K2TlCl3 (space group Immm) / MACE-MPA-0 (machine-learned potential) / formation energy per atom: -1.8 eV atom⁻¹
MgCd5S4Se2 (space group Cm) / r²SCAN / V/N: 26 Å³/atom
Sr2IrPtN2 (space group Pmmm) / r2SCAN+SOC / V/N: 19 Å³/atom
TaMo2S5Se (space group P3m1) / DFT-LDA / V/N: 18 Å³/atom
BiO2 (space group C2/c), +1% uniaxial strain along [001] / DFT-LDA / V/N: 14 Å³/atom; vs lab value: unstrained BiO2 (C2/c): volume = 13.98 Å³/atom (diffraction)
RbKMgH4 (space group I4mm), at 15 GPa / HSE / computed band gap: 4.9 eV
Tl2CuAgS2 (space group P-4m2) / rVV10 / maximum zone-centre vibrational frequency of the computational cell: 244.4 1/cm
Mg2SnSiO6 (space group C2/m) / GGA-PBEsol / isotropic shear modulus μ (Hill approximation): 53.01 GPa / Young's modulus (Voigt–Reuss–Hill average): 144.0 GPa / maximum zone-centre vibrational frequency of the computational cell: 732.3 1/cm / Poisson's ratio from the Hill-averaged bulk and shear moduli: 0.358 / polycrystalline P-wave velocity: 6.877 km/s / speed of sound (shear waves, polycrystal): 3.232 km/s
TaRh2Ga (space group P4/mmm), on the lattice of VRh2Ga / SOGGA / mean density of states in a window of roughly ±0.2 eV centred on EF: 0.416 states/eV per atom / mean Fermi speed: 6.895 10⁵ m/s
PbAl4Sb4S (space group R3m) / GGA-PBEsol / directional harmonic mean hole mass ⟨1/mh*⟩⁻¹: 0.233 m₀
ZrGe5N8 (space group R-3m) / MS1 / V/N: 11 Å³/atom
AlB2N3 (space group I-4m2), +1% biaxial strain in the (001) plane / r²SCAN / lattice parameter a: 2.740 Å / lattice parameter c: 11.82 Å / calculated density: 3.391 g/cm3 / mean NN distance: 1.657 Å / minimum first-shell distance around B: 1.622 Å / distance from B to its farthest first-shell neighbor: 1.629 Å
AgAu5TaNbS8 (space group P-4m2) / DD-r2SCANH / computed band gap: 1.8 eV
Ba2IrZnO6 (space group Fm-3m) / LDA (VWN) (remark: not the ground state) / mean density of states in a window of roughly ±0.2 eV centred on EF: 0.541 states/eV per atom / spin polarization near EF: 21.42 % / maximum local spin moment: 0.981 μ_B
MgScTa (space group P3m1) / GGA-PBEsol / V/N: 20 Å³/atom
RuCuAl2 (space group Cmmm) / MACE-MPA-0 (machine-learned potential) (remark: without LO-TO splitting) / highest-frequency Γ mode without LO–TO splitting: 383 1/cm
Ag6Al (space group C2/m) / SG4 / formation energy per atom: -0.1 eV atom⁻¹
BaCaCu (space group P4/nmm) / HSE / mean density of states in a window of roughly ±0.2 eV centred on EF: 0.771 states/eV per atom
Mo2CSi (space group Imm2) / PET-MAD-S 1.6 (machine-learned potential) / lowest Γ-point phonon frequency excluding acoustic modes (imaginary reported as negative): 155.1 1/cm
RbHgBiBr5Cl (space group P1) / LAK / me*: 0.79 m₀
MoWNb2S4Se4 (space group Pmm2) / r2SCAN+D3(BJ) / avg. distance from W to its 6 NNs: 2.528 Å
2H-SnS2 (space group P-3m1), -3% uniaxial strain along [1-100], other dimensions held / optPBE-vdW / strain energy Es: 8.457 meV per atom / stress along the uniaxial loading direction (positive for tension): -3.709 GPa
BaCaMg4Sb2Bi2 (space group Cm) / r2SCAN+D3(BJ) (remark: doubtful: it includes the strain energy of another functional's geometry) / formation energy per atom: -0.8 eV atom⁻¹
RbZnSb (space group P-6m2) / QSGW / computed lowest direct bandgap: 1.614 eV
RuNi3Al4 (space group P4/mmm) / HSE / V/N: 12 Å³/atom
Ga2SeS (space group R3m) / DFT-LDA / formation energy per atom: -0.6 eV atom⁻¹
Fe2AlSi (space group P4/mmm), -3.6% biaxial strain in the (100) plane / GW (G0W0 from PBEsol) / mean density of states in a window of roughly ±0.2 eV centred on EF: 0.783 states/eV per atom / mean Fermi speed: 3.083 10⁵ m/s
Sc2HfN2 (space group R-3m) / HSE / computed band gap: 0.0 eV
Mg3Hg2ZnSe6 (space group P3m1) / DFT-LDA (remark: doubtful: the gap is so narrow that the bands may be inverted) / directional harmonic mean hole mass ⟨1/mh*⟩⁻¹: 0.125 m₀
W2RuCuAl8 (space group P312) / MACE-MPA-0 (machine-learned potential) / formation energy per atom: -0.1 eV atom⁻¹
RbK2H2F (space group I4/mmm), +1.5% biaxial strain in the (001) plane, other dimensions held / GGA-PBEsol / low-frequency dielectric constant: 8
MgGa2Se4 (space group Fd-3m), on the lattice of MgSc2Se4 / HSE / lowest Γ-point phonon frequency excluding acoustic modes (imaginary reported as negative): 52.69 1/cm